Simulation summary

According to r2SCAN+D4, As4Te5I2 [R-3m] has a cell volume per atom of 30.8 Å³ per atom.

According to r2SCAN, hexagonal rubidium hexafluorogermanate [No. 186] has a cell volume per atom of 16.3 Å³ per atom. Experimentally, it has a volume of 16.35 Å³/atom (diffraction).

At the r2SCAN level, Li2ReRuP2 [P-4m2] shows a cell volume per atom of 15.5 Å³ per atom.

According to r2SCAN, YCu2 [No. 191] has a cell volume per atom of 18.2 Å³ per atom. In experiments on YCu2 (Imma), the volume is 18.07 Å³/atom (diffraction).